Task: estimate the DFT (PBE) result for RuCoNiSi<sub>6</sub> [Imm2] (under biaxial strain of +1% in the (001) plane).
Answer: longest Si–neighbour distance in the first coordination sphere 2.993 angstrom and (001) out-of-plane strain -1.084 %

Task: estimate the DFT (PBEsol) result for CaCu<sub>2</sub>Ge<sub>2</sub> [I4/mmm].
Answer: bulk resistivity × MFP, c direction 9.317 10⁻¹⁶ Ω m²

Task: estimate the DFT (PBE) result for NiSi [P6<sub>3</sub>/mmc].
Answer: cell volume per atom 12.9 Å³ per atom
Measurements on NiSi (Pnma) find a volume of 12.10 Å³/atom (diffraction).

Q: What does PBEsol+D3(BJ) give for defect chalcopyrite CdGa<sub>2</sub>Se<sub>4</sub>?
A: The calculated bandgap energy is 1.38 eV.
Experiment gives CdGa2Se4 (I-4) a band gap of 2.43 eV.